Crystal, Space group, System, Functional, Remark, Volume [Å3/atom], measured
Mg3La3Pt2Pd, P-62m, -1% biaxial strain in the (0001) plane, PET-OMat-S (machine-learned potential), -, 24, -
C3Se8, "P-1, No. 2", at 1 GPa, MACE-MPA-0+D3(BJ) (machine-learned potential), -, 23, -
InS2Y, "R-3m, No. 166", -, SCAN+rVV10, -, 25, -
Sc4SeTe3, "Cmmm, No. 65", +2.4% uniaxial strain along [100], rVV10, -, 25, -
RhTaTi2, "Ama2, No. 40", -, DFT (r2SCAN), -, 16, -
V6WPd, Fmmm, -, MACE-MPA-0 (machine-learned potential), -, 14, -
Hf2Se8SnZr, "C2/m, No. 12", -, vdW-DF-cx, -, 26, -
C13H9BrN2O2Se, "P21/c, No. 14", -, r2SCAN+D3(BJ)-ATM, -, 11, -
CdAg3, Cmcm, -, DFT-PBEsol, -, 17, -
AgAlSiTe4, "I-4, No. 82", +0.8% uniaxial strain along [001], DFT-PBEsol, -, 30, -
Ga3Al2P4Sb, R3m, -, optPBE-vdW, -, 23, -
CaHfN2, "P4/nmm, No. 129", -, DFT (LDA), -, 15, -
Ca4Ni4Pb, "C2/m, No. 12", -, MACE-MPA-0 (machine-learned potential), -, 22, -
Te2Zr3, "I4/mmm, No. 139", -, rev-vdW-DF2, -, 25, -
hcp lutetium, -, +0.75% uniaxial strain along [11-20], hybrid DFT (HSE06), -, 31, unstrained Lu (P63/mmc): volume = 29.50 Å³/atom (diffraction)
Ti5Ga, Cmmm, -, MACE-MPA-0 (machine-learned potential), -, 17, -
americium oxychloride, "P4/nmm, No. 129", +0.75% uniaxial strain along [110], hybrid DFT (HSE06), -, 18, unstrained AmOCl (P4/nmm): volume = 18.08 Å³/atom (diffraction)
CBr2OS, P21/c, -, SevenNet-l3i5+D3(BJ) (machine-learned potential), doubtful: it relaxed to a cell whose proportions differ from the given one's by over 8%, 25, -
Ru8Cu, I4/mmm, -, r2SCAN+rVV10, -, 13, -
Zr2Ta2FeCo, P4212, -, PET-OMat-S (machine-learned potential), -, 17, -
FeNi3, "Pmmn, No. 59", -, DFT-PBEsol, -, 11, FeNi3 (Pm-3m): volume = 11.14 Å³/atom (diffraction)
sulfur dioxide, "P21, No. 4", at 1.5 GPa, SevenNet-l3i5+D3(BJ) (machine-learned potential), -, 16, "SO2 (Aea2) at ambient pressure: volume = 18.45 Å³/atom (143 K, diffraction)"
carbon dioxide-I, -, at 8 GPa, rVV10, -, 11, "CO2 (Pa-3) at ambient pressure: volume = 14.82 Å³/atom (150 K, diffraction)"
Ni4Pt3, "C2/m, No. 12", -, DFT-PBEsol, -, 13, -
BaAg2GeS4, I222, -, PET-OMAD-S (machine-learned potential), -, 23, BaAg2GeS4 (I-42m): volume = 23.36 Å³/atom (diffraction)
Cu4Ni, "I4/mmm, No. 139", -, PET-OMat-S (machine-learned potential), -, 12, -
C7H4Cl2O, P21, -, rVV10, -, 12, "volume = 12.56 Å³/atom (120 K, diffraction)"
BCu2Pd6, "Fm-3m, No. 225", +2% biaxial strain in the (001) plane, DFT-PBEsol, -, 14, -
CsGeS3, "P-1, No. 2", -, DFT (r2SCAN), -, 30, -
orthorhombic tridymite (silica), "C2221, No. 20", +0.8% biaxial strain in the (010) plane, hybrid DFT (HSE06), -, 16, unstrained SiO2 (C2221): volume = 15.08 Å³/atom (diffraction)
sodium bismuth sulfide, "I41/amd, No. 141", +1% uniaxial strain along [110], DFT-PBEsol, -, 23, -
PbTa8, "I4/mmm, No. 139", -, r2SCAN+rVV10, -, 19, -